Relaxed structures from a DFT study of Sn on Se's site in PbSe (Fm-3m)

They can include metastable forms and reference structures, such as a clean host or a free molecule. Learned potentials proposed many of the starting structures, and made any amorphous part.

A periodic cell (Pb64Se63Sn, atomic moments summing to 1.1 μB), relaxed in r2SCAN+rVV10:
128
Lattice="-12.2813 0 12.2813 0 12.2813 12.2813 -12.2813 12.2813 0" pbc="T T T"
Pb -6.132 6.131 0.001
Se -3.112 3.075 3.076
Se -6.138 6.15 3.076
Pb -3.071 6.145 3.074
Pb -12.289 9.215 3.074
Se -9.205 9.211 3.074
Pb -9.203 12.205 3.068
Pb -15.346 12.285 3.075
Se -12.277 12.278 3.079
Pb -12.309 15.36 3.155
Pb -9.22 3.076 6.143
Se -6.133 3.073 6.149
Pb -12.278 6.134 6.148
Se -3.066 6.145 6.146
Se -9.206 6.15 6.144
Pb -6.138 6.152 6.147
Pb -15.351 9.211 6.148
Se -12.277 9.21 6.146
Se -6.134 9.216 6.147
Pb -3.07 9.218 6.149
Pb -18.416 12.275 6.143
Se -15.347 12.282 6.145
Pb -12.277 12.268 6.146
Se -9.21 12.277 6.146
Pb -3.097 3.073 6.153
Pb -9.204 9.214 6.158
Se -12.3 15.357 6.17
Pb -9.288 15.359 6.174
Pb -9.206 0.003 9.211
Pb -12.276 3.073 9.239
Se -9.206 3.073 9.166
Pb -6.13 3.073 9.185
Pb -15.347 6.137 9.216
Se -12.277 6.146 9.217
Pb -9.207 6.143 9.217
Se -6.136 6.145 9.216
Pb -18.414 9.209 9.21
Se -15.346 9.212 9.216
Pb -12.278 9.211 9.22
Se -9.206 9.214 9.216
Pb -6.134 9.216 9.212
Se -3.065 9.215 9.216
Se -18.417 12.282 9.214
Pb -15.346 12.283 9.214
Se -12.276 12.282 9.216
Pb -9.204 12.285 9.214
Se -6.135 12.282 9.215
Se -15.347 15.354 9.216
Pb -12.283 15.355 9.247
Pb -15.347 18.425 9.218
Se -12.275 18.426 9.218
Pb -9.205 18.425 9.22
Pb -12.279 21.498 9.221
Se -9.206 15.356 9.267
Pb -12.272 0.025 12.292
Pb -15.324 3.074 12.286
Se -12.276 3.073 12.287
Se -15.346 6.146 12.286
Pb -12.271 6.121 12.29
Se -9.202 6.151 12.286
Pb -6.135 6.16 12.286
Se -18.416 9.208 12.286
Pb -15.341 9.21 12.284
Se -12.278 9.212 12.285
Pb -9.208 9.214 12.274
Se -6.135 9.218 12.286
Se -21.482 12.276 12.285
Pb -18.411 12.262 12.279
Se -15.345 12.282 12.287
Pb -12.273 12.277 12.286
Se -9.206 12.278 12.29
Pb -6.134 12.294 12.284
Se -3.065 12.282 12.286
Pb -21.408 15.349 12.257
Se -18.392 15.353 12.263
Pb -15.316 15.355 12.278
Se -12.279 15.355 12.284
Pb -9.193 15.352 12.289
Se -6.132 15.354 12.284
Se -15.347 18.426 12.287
Pb -12.277 18.433 12.289
Se -9.205 18.431 12.29
Pb -15.343 21.497 12.285
Se -12.278 21.498 12.286
Pb -18.386 15.349 15.274
Pb -6.14 15.352 15.343
Se -12.277 6.153 15.363
Pb -9.213 6.225 15.36
Pb -18.404 9.208 15.358
Se -15.347 9.214 15.356
Pb -12.29 9.221 15.355
Se -9.207 9.22 15.358
Se -18.416 12.277 15.351
Pb -15.342 12.284 15.358
Se -12.274 12.279 15.357
Pb -9.204 12.312 15.354
Se -6.138 12.279 15.356
Sn -21.487 15.355 15.357
Se -15.299 15.354 15.357
Pb -12.273 15.358 15.37
Se -9.206 15.355 15.357
Se -18.415 18.432 15.353
Pb -15.349 18.425 15.358
Se -12.273 18.432 15.358
Pb -9.209 18.399 15.359
Pb -18.405 21.494 15.358
Se -15.347 21.495 15.357
Pb -12.283 6.165 18.433
Se -12.277 9.22 18.428
Pb -18.423 12.306 18.423
Se -15.347 12.282 18.427
Pb -12.28 12.297 18.43
Se -9.206 12.279 18.425
Se -18.417 15.355 18.427
Pb -15.372 15.354 18.427
Se -12.279 15.355 18.43
Se -21.492 18.434 18.429
Pb -18.421 18.402 18.421
Se -15.347 18.427 18.428
Pb -21.485 21.501 18.44
Se -18.416 21.492 18.428
Pb -15.347 12.29 21.496
Se -12.277 12.282 21.498
Pb -18.418 15.354 21.472
Se -15.347 15.354 21.497
Se -18.416 18.426 21.497
Se -21.487 21.495 21.497
Pb -21.489 21.49 24.553

A periodic cell (Pb64Se63Sn, charge +2), relaxed in r2SCAN+rVV10:
128
Lattice="-12.2813 0 12.2813 0 12.2813 12.2813 -12.2813 12.2813 0" pbc="T T T"
Pb -0.002 0.013 0.011
Pb -6.165 3.108 3.063
Se -2.992 3.06 3.073
Pb -0.126 3.09 3.069
Pb -9.239 6.207 3.103
Se -6.264 6.17 3.082
Pb -3.201 6.188 3.086
Pb -12.327 9.256 3.087
Se -9.191 9.418 3.056
Se -12.268 12.263 3.072
Pb -9.212 12.278 3.076
Pb -6.122 0.017 6.135
Se -6.143 3.085 6.117
Pb -6.171 6.171 6.145
Pb -15.358 9.227 6.145
Se -6.159 9.217 6.132
Se -15.345 12.288 6.139
Pb -12.284 12.293 6.149
Se -9.207 12.264 6.134
Pb -6.146 12.296 6.149
Pb -9.22 3.109 6.157
Se -9.212 6.13 6.224
Pb -12.32 6.167 6.184
Se -3.085 6.151 6.169
Se -12.297 9.233 6.162
Pb -9.223 9.256 6.191
Pb -3.081 9.257 6.18
Pb -15.358 15.351 6.165
Se -12.287 15.389 6.151
Pb -0.146 6.15 6.29
Pb -9.207 15.372 6.271
Se -9.208 15.343 9.136
Pb -9.205 0.015 9.207
Pb -12.298 3.097 9.217
Se -9.2 3.076 9.191
Pb -6.109 3.074 9.18
Se -12.281 6.146 9.203
Se -6.16 6.149 9.207
Pb -15.353 6.165 9.217
Pb -9.215 6.155 9.191
Pb -3.094 6.168 9.238
Pb -18.4 9.228 9.209
Se -15.347 9.221 9.212
Pb -12.281 9.227 9.223
Se -9.209 9.215 9.178
Pb -6.149 9.245 9.199
Se -3.078 9.221 9.224
Pb -0.035 9.257 9.226
Se -18.414 12.294 9.2
Pb -15.345 12.286 9.209
Se -12.274 12.288 9.21
Pb -9.205 12.269 9.206
Se -6.132 12.297 9.204
Se -15.344 15.362 9.209
Pb -12.3 15.351 9.222
Se -12.305 18.432 9.23
Pb -9.223 18.47 9.345
Pb -21.423 15.271 12.146
Pb -6.07 6.189 12.215
Pb -18.384 12.273 12.248
Se -18.385 15.362 12.25
Pb -15.336 3.083 12.259
Se -12.255 3.067 12.282
Pb -12.31 6.139 12.294
Pb -18.412 6.164 12.277
Se -15.363 6.151 12.288
Pb -21.492 9.242 12.303
Se -18.414 9.218 12.279
Pb -15.346 9.227 12.264
Se -12.268 9.22 12.317
Se -6.119 9.228 12.266
Pb -3.054 9.244 12.294
Pb -9.186 9.271 12.298
Se -21.472 12.282 12.268
Se -15.335 12.293 12.28
Pb -12.269 12.296 12.268
Se -9.199 12.329 12.258
Pb -6.122 12.313 12.267
Se -3.057 12.297 12.279
Pb -15.316 15.355 12.255
Se -12.252 15.365 12.289
Pb -9.199 15.388 12.31
Se -6.134 15.371 12.28
Se -15.343 18.43 12.305
Pb -12.282 18.451 12.316
Se -12.267 21.497 12.304
Se -9.218 18.45 12.407
Se -9.182 6.111 12.451
Sn -20.955 17.156 14.819
Se -9.06 9.545 15.208
Se -12.593 6.031 15.258
Pb -6.151 9.273 15.331
Se -18.402 12.281 15.337
Se -6.111 12.33 15.346
Pb -9.199 12.413 15.344
Pb -18.283 15.271 15.287
Se -15.328 15.356 15.346
Se -9.187 15.523 15.331
Se -18.588 18.392 15.327
Pb -18.44 9.243 15.354
Se -15.345 9.231 15.357
Pb -12.405 9.351 15.35
Pb -15.342 12.295 15.351
Se -12.272 12.293 15.354
Pb -12.294 15.391 15.365
Pb -15.328 18.436 15.36
Se -12.36 18.41 15.357
Se -15.314 21.496 15.355
Pb -15.341 24.55 15.351
Pb -10.066 7.01 16.21
Se -15.354 12.301 18.418
Se -9.207 12.294 18.419
Se -18.418 15.35 18.401
Pb -15.354 15.378 18.442
Se -12.269 15.376 18.415
Se -15.338 18.428 18.427
Se -18.452 21.502 18.415
Se -12.321 9.256 18.467
Pb -12.308 12.305 18.454
Pb -18.43 18.421 18.455
Pb -9.205 9.351 18.55
Se -21.393 18.314 18.737
Pb -15.351 12.296 21.497
Se -12.271 12.3 21.5
Pb -18.396 15.364 21.481
Se -15.344 15.362 21.49
Se -18.423 18.433 21.509
Se -21.492 21.514 21.49

A periodic cell (Pb64Se63Sn, charge +4), relaxed in r2SCAN+rVV10:
128
Lattice="-12.2813 0 12.2813 0 12.2813 12.2813 -12.2813 12.2813 0" pbc="T T T"
Se -6.165 6.111 3.033
Pb -0.093 3.034 3.092
Pb -6.126 3.05 3.087
Se -2.941 3.056 3.075
Pb -9.226 6.147 3.083
Pb -3.118 6.151 3.071
Pb -6.123 9.154 3.077
Se -9.218 9.333 3.075
Pb -9.236 12.18 3.098
Se -12.278 12.275 3.067
Se -6.139 3.061 6.138
Se -9.213 6.131 6.136
Pb -6.137 6.133 6.111
Se -3.082 6.127 6.126
Se -12.281 9.199 6.139
Se -6.146 9.19 6.131
Se -15.353 12.273 6.14
Se -9.209 12.276 6.136
Se -12.274 15.342 6.13
Pb -12.296 6.149 6.153
Pb -9.226 9.198 6.183
Pb -3.063 9.206 6.162
Pb -6.13 12.202 6.214
Pb -18.403 12.259 6.159
Pb -12.297 12.252 6.158
Pb -15.352 15.327 6.181
Pb -9.233 15.316 6.232
Pb -12.345 18.417 6.203
Se -9.237 3.039 9.14
Se -6.132 6.145 9.132
Se -9.219 15.338 9.079
Pb -6.142 3.076 9.178
Se -12.265 6.126 9.217
Pb -9.202 6.133 9.179
Pb -3.039 6.14 9.175
Pb -15.345 6.16 9.201
Pb -18.398 9.215 9.206
Se -15.351 9.207 9.209
Pb -12.291 9.197 9.214
Se -9.209 9.186 9.227
Pb -6.135 9.237 9.18
Se -3.072 9.205 9.21
Pb -0.023 9.206 9.203
Pb -9.228 12.231 9.215
Se -18.431 12.292 9.223
Pb -15.358 12.268 9.217
Se -12.283 12.273 9.211
Se -6.149 12.285 9.226
Pb -3.066 12.252 9.207
Se -15.369 15.35 9.225
Pb -12.324 15.327 9.209
Se -12.272 18.408 9.219
Pb -6.124 15.343 9.266
Pb -9.215 18.433 9.256
Pb -9.529 2.757 11.915
Pb -5.945 6.335 12.081
Se -12.362 3.043 12.243
Se -21.514 12.201 12.249
Se -15.324 6.137 12.275
Pb -12.31 6.133 12.275
Se -9.101 6.076 12.338
Pb -18.404 6.161 12.259
Se -18.424 9.235 12.281
Pb -15.349 9.213 12.257
Se -12.27 9.191 12.285
Pb -9.205 9.235 12.28
Pb -3.043 9.235 12.274
Se -6.134 9.281 12.271
Pb -0.074 12.2 12.273
Pb -18.425 12.254 12.284
Se -15.367 12.291 12.288
Pb -12.301 12.256 12.263
Se -9.218 12.273 12.284
Pb -6.144 12.302 12.284
Se -3.088 12.284 12.287
Se -12.283 15.34 12.277
Pb -9.23 15.33 12.266
Pb -3.13 15.34 12.262
Pb -15.321 15.354 12.279
Se -6.17 15.379 12.306
Se -18.475 15.458 12.329
Se -15.278 18.425 12.268
Pb -12.257 18.412 12.275
Se -9.179 18.391 12.302
Pb -9.22 21.434 12.264
Se -12.276 21.47 12.284
Sn -20.238 16.584 14.094
Se -18.482 18.358 15.236
Se -15.369 9.187 15.347
Pb -6.141 9.237 15.342
Se -12.256 12.297 15.346
Se -9.162 15.393 15.301
Pb -15.323 18.413 15.338
Se -15.369 21.467 15.346
Se -12.351 6.163 15.363
Pb -12.366 9.258 15.35
Se -9.236 9.274 15.374
Se -18.392 12.202 15.371
Pb -15.294 12.188 15.355
Pb -9.219 12.325 15.361
Se -6.146 12.275 15.355
Se -15.284 15.319 15.374
Pb -12.23 15.335 15.358
Se -12.28 18.411 15.35
Pb -12.325 21.478 15.366
Pb -15.354 24.512 15.369
Pb -9.511 6.497 15.649
Pb -18.058 15.039 15.665
Se -12.279 9.202 18.418
Se -15.349 12.275 18.42
Pb -12.296 12.252 18.438
Se -9.206 12.298 18.394
Se -12.256 15.346 18.394
Pb -9.218 15.335 18.369
Pb -18.419 18.417 18.446
Se -15.362 18.407 18.401
Se -18.428 21.474 18.407
Pb -15.355 21.478 18.429
Se -18.387 15.325 18.497
Pb -15.292 15.341 18.506
Se -21.507 18.446 18.488
Pb -21.492 21.54 18.506
Pb -12.369 15.341 21.431
Pb -21.495 24.47 21.436
Se -12.281 12.275 21.488
Se -15.37 15.35 21.507
Se -18.42 18.419 21.46
Se -21.49 21.469 21.507

A periodic cell (Pb64Se63Sn, charge -1, atomic moments summing to 0.6 μB), relaxed in r2SCAN+rVV10:
128
Lattice="-12.2813 0 12.2813 0 12.2813 12.2813 -12.2813 12.2813 0" pbc="T T T"
Pb -6.137 6.131 0.004
Pb -9.201 9.213 0.021
Se -3.113 3.073 3.075
Pb -9.208 6.133 3.074
Se -6.126 6.142 3.074
Pb -3.068 6.141 3.075
Se -9.204 9.124 3.074
Pb -12.259 9.213 3.078
Pb -6.151 9.208 3.073
Pb -15.345 12.285 3.075
Se -12.294 12.271 3.08
Pb -12.274 15.362 3.154
Pb -3.097 3.072 6.143
Pb -12.276 6.132 6.143
Pb -6.143 6.149 6.137
Se -3.066 6.143 6.149
Pb -15.352 9.208 6.142
Se -12.278 9.21 6.149
Pb -9.207 9.209 6.128
Se -6.134 9.216 6.146
Se -15.348 12.282 6.148
Pb -12.277 12.263 6.143
Pb -9.288 15.341 6.137
Se -6.13 3.072 6.15
Se -9.206 6.143 6.154
Se -9.209 12.269 6.167
Se -12.298 15.354 6.168
Pb -12.268 3.072 9.24
Se -9.205 3.071 9.165
Pb -6.137 3.072 9.183
Pb -15.346 6.14 9.215
Se -12.277 6.143 9.219
Pb -9.205 6.141 9.212
Se -6.131 6.143 9.214
Pb -18.42 9.208 9.21
Se -15.345 9.211 9.217
Pb -12.27 9.21 9.221
Se -9.204 9.213 9.215
Pb -6.138 9.216 9.211
Se -3.063 9.214 9.217
Pb -21.485 12.285 9.216
Se -18.412 12.282 9.213
Pb -15.345 12.279 9.216
Se -12.277 12.282 9.218
Pb -9.203 12.285 9.217
Se -6.131 12.282 9.213
Se -15.345 15.353 9.216
Pb -12.274 15.354 9.246
Pb -15.345 18.428 9.216
Se -12.277 18.425 9.219
Se -9.204 15.355 9.263
Pb -15.321 3.072 12.293
Se -12.276 3.072 12.285
Se -15.342 6.143 12.284
Pb -12.265 6.121 12.296
Se -9.2 6.156 12.264
Pb -6.133 6.162 12.288
Se -18.412 9.209 12.284
Pb -15.34 9.21 12.291
Se -12.275 9.209 12.286
Pb -9.201 9.216 12.302
Se -6.131 9.215 12.284
Pb -24.541 12.306 12.3
Se -21.481 12.271 12.267
Pb -18.418 12.261 12.284
Se -15.343 12.282 12.284
Pb -12.265 12.278 12.296
Se -9.203 12.282 12.277
Pb -6.133 12.294 12.289
Se -3.06 12.282 12.284
Pb -21.408 15.365 12.288
Se -18.393 15.352 12.263
Pb -15.315 15.354 12.287
Se -12.28 15.353 12.28
Pb -9.191 15.354 12.3
Se -6.129 15.353 12.281
Se -15.342 18.424 12.284
Pb -12.263 18.43 12.297
Se -9.202 18.423 12.279
Pb -15.339 21.498 12.292
Se -12.275 21.498 12.286
Pb -18.423 15.343 15.273
Pb -6.153 15.35 15.34
Pb -21.498 18.395 15.341
Se -12.296 6.156 15.361
Se -15.346 9.212 15.357
Pb -12.26 9.217 15.36
Pb -6.153 9.211 15.354
Se -9.206 9.3 15.357
Pb -21.478 12.31 15.367
Se -18.395 12.27 15.352
Pb -15.343 12.284 15.358
Se -12.283 12.282 15.358
Pb -9.203 12.292 15.356
Se -6.127 12.283 15.355
Sn -21.488 15.353 15.354
Se -15.299 15.353 15.357
Pb -12.26 15.356 15.369
Se -9.206 15.353 15.355
Se -18.397 18.435 15.352
Pb -15.348 18.421 15.358
Se -12.283 18.423 15.358
Se -15.346 21.494 15.357
Pb -12.273 6.163 18.428
Pb -15.351 9.216 18.423
Se -12.278 9.216 18.431
Pb -9.207 9.212 18.409
Pb -18.426 12.304 18.416
Se -15.348 12.282 18.43
Pb -12.272 12.295 18.427
Se -9.206 12.284 18.433
Pb -6.146 12.275 18.416
Se -18.415 15.353 18.427
Pb -15.374 15.353 18.418
Se -12.28 15.353 18.432
Pb -9.221 15.353 18.408
Se -21.491 18.435 18.445
Pb -18.432 18.4 18.411
Se -15.349 18.425 18.43
Se -18.415 21.49 18.427
Pb -15.344 12.286 21.498
Se -12.278 12.282 21.501
Pb -18.424 15.353 21.468
Se -15.345 15.353 21.497
Pb -21.485 18.421 21.494
Se -18.412 18.424 21.493
Pb -24.55 21.498 21.503
Se -21.486 21.494 21.496

A periodic cell (Pb64Se63Sn, charge +4), relaxed in r2SCAN+rVV10:
128
Lattice="-12.2813 0 12.2813 0 12.2813 12.2813 -12.2813 12.2813 0" pbc="T T T"
Se -3.133 3.097 3.063
Se -6.154 6.124 3.09
Se -9.183 9.143 3.061
Pb -15.37 12.283 3.099
Se -12.212 12.351 3.206
Sn -10.447 14.136 4.348
Se -3.046 6.127 6.146
Se -6.144 9.231 6.147
Se -9.309 12.352 6.108
Se -12.211 15.253 6.104
Pb -9.181 3.09 6.169
Se -6.127 3.079 6.158
Pb -12.274 6.12 6.155
Se -9.196 6.147 6.154
Pb -6.117 6.167 6.172
Se -12.274 9.147 6.156
Pb -9.21 9.188 6.154
Pb -3.066 9.206 6.174
Pb -18.432 12.288 6.162
Se -15.406 12.276 6.175
Pb -15.373 15.343 6.156
Pb -12.464 12.087 6.349
Se -12.266 6.131 9.213
Se -6.132 6.145 9.225
Pb -15.351 6.163 9.224
Pb -9.191 6.191 9.212
Pb -18.396 9.214 9.228
Se -15.342 9.213 9.223
Pb -12.28 9.181 9.249
Se -9.205 9.234 9.204
Pb -6.126 9.221 9.219
Se -3.063 9.21 9.225
Se -18.425 12.294 9.216
Se -6.148 12.294 9.216
Pb -3.069 12.258 9.235
Se -15.316 15.349 9.207
Pb -18.369 15.371 9.227
Pb -15.343 18.429 9.216
Se -12.267 18.405 9.212
Pb -12.298 21.483 9.226
Pb -15.376 12.278 9.262
Se -12.284 12.274 9.297
Pb -9.213 12.287 9.252
Pb -12.266 15.339 9.259
Se -9.172 15.378 9.296
Se -9.193 3.083 9.352
Se -12.309 3.089 12.22
Pb -9.184 3.103 12.205
Pb -12.289 6.212 12.222
Pb -9.194 9.225 12.244
Se -21.462 12.257 12.229
Pb -18.354 12.281 12.235
Se -15.347 6.142 12.296
Se -9.207 6.142 12.296
Pb -18.405 6.169 12.273
Pb -6.12 6.165 12.277
Se -18.422 9.217 12.298
Pb -15.357 9.212 12.273
Se -12.271 9.224 12.3
Se -6.137 9.218 12.295
Pb -3.065 9.219 12.285
Pb -24.554 12.28 12.274
Se -15.33 12.294 12.315
Pb -12.281 12.279 12.319
Se -9.201 12.291 12.297
Pb -6.117 12.263 12.282
Se -3.047 12.292 12.318
Se -18.42 15.357 12.308
Pb -15.344 15.371 12.255
Se -12.271 15.357 12.301
Pb -9.195 15.363 12.345
Se -6.164 15.353 12.332
Se -15.347 18.426 12.293
Pb -12.302 18.442 12.277
Se -9.213 18.404 12.312
Se -12.27 21.507 12.308
Pb -12.642 3.369 15.05
Pb -21.208 11.926 15.075
Se -12.3 6.208 15.347
Pb -9.187 6.234 15.329
Se -18.351 12.264 15.349
Pb -9.19 12.273 15.35
Pb -18.326 15.386 15.347
Pb -15.346 18.47 15.345
Pb -18.374 21.504 15.348
Pb -15.406 6.227 15.359
Se -9.198 9.093 15.353
Pb -18.338 9.165 15.362
Se -15.334 9.23 15.368
Pb -12.301 9.264 15.356
Pb -15.306 12.265 15.37
Se -12.249 12.311 15.399
Se -6.125 12.294 15.37
Se -9.251 15.304 15.415
Se -15.471 15.363 15.364
Pb -12.288 15.366 15.35
Pb -6.185 15.365 15.359
Se -18.413 18.425 15.368
Se -12.272 18.427 15.362
Pb -9.202 18.371 15.351
Se -15.327 21.514 15.368
Pb -12.281 21.465 15.371
Pb -12.272 6.165 18.435
Se -12.27 9.183 18.434
Pb -9.194 9.268 18.449
Pb -18.386 12.287 18.435
Se -15.368 12.285 18.447
Se -9.224 12.314 18.415
Se -12.233 15.322 18.408
Se -15.327 18.415 18.428
Pb -18.342 18.503 18.438
Se -18.417 21.513 18.429
Pb -15.368 21.467 18.439
Pb -12.288 12.255 18.456
Se -18.323 15.375 18.479
Pb -15.276 15.359 18.459
Se -21.46 18.493 18.469
Pb -21.15 15.662 18.807
Pb -12.291 15.355 21.449
Se -12.275 12.282 21.543
Pb -9.204 12.269 21.458
Se -15.321 15.348 21.492
Se -18.416 18.425 21.503
Se -21.487 21.515 21.487
Pb -18.324 15.356 21.57
Pb -21.489 18.514 21.552
Pb -15.404 15.355 24.494
Pb -21.492 21.445 24.487

A periodic cell (Pb27Se26Sn, charge +4), relaxed in HSE06:
54
Lattice="9.2109 0 -9.2109 0 9.2109 -9.2109 9.2109 9.2109 0" pbc="T T T"
Sn 13.538 13.441 -16.629
Se 15.22 15.267 -15.467
Se 9.187 9.192 -15.353
Pb 9.177 6.146 -15.316
Pb 15.358 18.37 -15.323
Se 9.203 6.112 -12.284
Se 6.11 9.214 -12.267
Se 12.258 9.191 -12.27
Se 9.199 12.263 -12.281
Pb 12.263 6.145 -12.227
Pb 6.147 6.157 -12.216
Pb 9.181 9.159 -12.235
Pb 15.361 9.156 -12.213
Pb 6.158 12.259 -12.248
Se 15.35 12.265 -12.218
Pb 18.354 12.264 -12.215
Pb 9.171 15.347 -12.228
Se 12.256 15.351 -12.218
Pb 12.278 18.345 -12.21
Pb 12.224 12.207 -12.129
Se 12.256 12.234 -9.27
Se 9.134 3.05 -9.223
Se 6.138 6.196 -9.219
Pb 9.161 6.152 -9.2
Se 3.025 9.142 -9.205
Pb 6.151 9.193 -9.198
Se 9.183 9.207 -9.204
Pb 12.275 9.152 -9.195
Se 15.305 9.3 -9.183
Pb 9.181 12.25 -9.222
Pb 15.326 12.273 -9.186
Se 6.101 12.435 -9.177
Se 9.254 15.325 -9.201
Pb 12.264 15.334 -9.189
Pb 9.156 18.353 -9.196
Se 12.375 6.05 -9.099
Se 9.306 12.257 -6.155
Se 6.201 3.028 -6.124
Pb 9.062 2.999 -6.081
Pb 6.152 6.136 -6.102
Se 9.151 6.132 -6.129
Se 3.016 6.205 -6.097
Pb 3.011 9.039 -6.059
Pb 9.159 9.136 -6.113
Se 6.117 9.154 -6.113
Se 12.259 9.271 -6.14
Pb 12.249 12.244 -6.084
Pb 12.012 6.501 -5.843
Pb 6.511 11.989 -5.802
Se 3.075 3.056 -3.159
Se 6.117 6.123 -3.118
Se 9.194 9.21 -3.074
Pb 2.716 2.757 -0.366
Pb 6.312 6.319 -0.154

A periodic cell (Pb27Se26Sn, charge +2), relaxed in HSE06:
54
Lattice="9.2109 0 -9.2109 0 9.2109 -9.2109 9.2109 9.2109 0" pbc="T T T"
Sn 12.862 13.752 -15.935
Se 9.226 9.199 -15.372
Se 15.132 15.179 -15.388
Pb 9.193 6.171 -15.313
Pb 12.241 9.32 -15.296
Se 9.23 6.086 -12.305
Pb 12.253 6.169 -12.253
Se 6.135 9.14 -12.298
Pb 9.225 9.142 -12.28
Se 12.292 9.191 -12.311
Pb 6.215 12.195 -12.253
Se 9.245 12.239 -12.318
Se 15.401 12.213 -12.317
Pb 3.084 9.191 -12.217
Pb 12.306 12.224 -12.185
Pb 9.1 15.303 -12.16
Pb 15.353 15.282 -12.248
Se 12.31 15.244 -12.036
Se 9.244 3.004 -9.265
Se 6.176 12.201 -9.253
Pb 9.185 12.193 -9.283
Se 12.325 12.192 -9.343
Pb 15.399 12.192 -9.255
Se 6.138 6.047 -9.212
Pb 9.189 6.074 -9.201
Se 3.079 9.107 -9.247
Pb 6.191 9.12 -9.245
Se 9.22 9.14 -9.215
Se 15.367 9.136 -9.232
Pb 12.316 9.186 -9.182
Pb 6.188 15.295 -9.25
Se 9.213 15.272 -9.198
Pb 9.198 18.359 -9.219
Pb 3.068 6.11 -9.126
Se 12.313 5.969 -8.994
Se 12.403 9.671 -6.288
Se 6.264 2.981 -6.184
Pb 9.11 3.016 -6.162
Se 8.977 6.059 -6.171
Se 6.161 9.106 -6.156
Pb 15.324 9.187 -6.159
Se 9.298 12.271 -6.206
Pb 3.052 3.227 -6.126
Pb 6.068 6.118 -6.128
Pb 9.152 9.206 -6.147
Pb 6.351 12.088 -6.147
Se 2.945 6.48 -6.015
Pb 11.659 6.858 -5.497
Se 3.134 3.041 -3.157
Se 6.122 6.061 -3.076
Se 9.211 9.175 -3.084
Pb 6.161 9.147 -3.048
Pb 9.186 12.23 -3.046
Pb 3.076 2.87 -0.212

A periodic cell (Pb27Se26Sn, charge +1, net moment 1 μB), relaxed in HSE06:
54
Lattice="9.2109 0 -9.2109 0 9.2109 -9.2109 9.2109 9.2109 0" pbc="T T T"
Pb 9.213 6.195 -15.373
Pb 15.339 18.35 -15.353
Se 9.22 9.252 -15.349
Sn 12.297 12.293 -15.342
Se 15.4 15.339 -15.313
Pb 9.19 3.071 -12.255
Pb 6.145 6.15 -12.279
Se 9.261 6.144 -12.278
Pb 12.292 6.185 -12.306
Pb 9.21 9.183 -12.306
Se 9.283 12.294 -12.308
Pb 12.283 18.356 -12.302
Se 6.181 9.236 -12.246
Se 12.325 9.251 -12.246
Pb 6.207 12.28 -12.21
Se 15.406 12.287 -12.236
Se 12.325 15.341 -12.24
Pb 12.288 12.26 -12.137
Pb 9.151 12.282 -9.273
Pb 6.167 3.069 -9.232
Se 9.207 3.078 -9.219
Se 6.15 6.141 -9.166
Se 12.294 6.12 -9.198
Pb 3.05 6.188 -9.211
Pb 9.191 6.154 -9.236
Pb 15.334 6.161 -9.204
Pb 12.255 9.141 -9.221
Se 3.08 9.246 -9.208
Pb 6.12 9.181 -9.218
Se 9.223 9.235 -9.204
Se 15.36 9.228 -9.172
Se 12.273 12.289 -9.205
Se 9.225 15.347 -9.202
Se 6.117 12.289 -9.146
Pb 12.269 6.179 -6.154
Pb 9.21 9.141 -6.169
Pb 3.066 9.169 -6.153
Se 9.218 12.293 -6.152
Se 6.17 3.084 -6.09
Pb 9.076 3.072 -6.143
Se 3.102 6.035 -6.114
Se 9.229 6.119 -6.133
Pb 6.117 6.184 -6.134
Se 6.183 9.254 -6.102
Se 12.305 9.326 -6.126
Pb 6.292 12.253 -6.137
Pb 12.283 12.262 -6.144
Pb 9.219 6.167 -3.085
Pb 6.149 9.19 -3.062
Se 9.255 9.231 -3.067
Se 3.126 3.084 -3.049
Se 6.186 6.135 -3.029
Pb 3.062 3.067 -0.139
Pb 9.186 9.193 -0.029

A periodic cell (Pb27Se26Sn, net moment 2 μB), relaxed in HSE06:
54
Lattice="9.2109 0 -9.2109 0 9.2109 -9.2109 9.2109 9.2109 0" pbc="T T T"
Pb 9.228 6.176 -15.358
Pb 12.281 9.228 -15.354
Pb 15.33 18.395 -15.353
Se 9.206 9.236 -15.338
Sn 12.296 12.304 -15.338
Se 15.396 15.357 -15.33
Pb 9.202 3.073 -12.272
Se 9.234 6.149 -12.266
Pb 12.286 6.168 -12.302
Se 6.164 9.225 -12.259
Pb 9.211 9.209 -12.292
Se 9.242 12.291 -12.276
Se 15.382 12.288 -12.253
Pb 15.346 15.359 -12.287
Pb 12.281 18.395 -12.303
Se 12.305 9.232 -12.239
Pb 6.174 12.283 -12.249
Pb 12.294 12.275 -12.192
Se 12.304 15.358 -12.238
Pb 6.15 3.072 -9.22
Se 9.216 3.082 -9.206
Se 6.158 6.148 -9.19
Se 12.296 6.145 -9.214
Pb 15.341 6.145 -9.206
Pb 3.064 6.173 -9.194
Pb 9.208 6.158 -9.214
Se 3.085 9.234 -9.217
Pb 6.13 9.207 -9.212
Se 9.226 9.227 -9.197
Pb 12.269 9.184 -9.195
Se 15.367 9.223 -9.191
Se 6.147 12.29 -9.182
Pb 9.181 12.284 -9.241
Se 12.282 12.294 -9.207
Se 9.228 15.357 -9.196
Pb 9.137 3.078 -6.157
Pb 9.228 9.186 -6.153
Pb 3.076 3.082 -6.136
Se 6.167 3.085 -6.105
Se 3.092 6.083 -6.119
Se 9.208 6.145 -6.127
Pb 6.118 6.168 -6.137
Pb 12.274 6.155 -6.146
Se 6.185 9.233 -6.118
Se 12.299 9.312 -6.124
Pb 6.227 12.273 -6.129
Se 9.216 12.296 -6.14
Pb 9.216 6.146 -3.078
Pb 6.137 9.197 -3.074
Se 9.233 9.223 -3.056
Se 3.108 3.085 -3.045
Se 6.165 6.146 -3.048
Pb 3.051 3.075 -0.075
Pb 9.205 9.201 -0.004
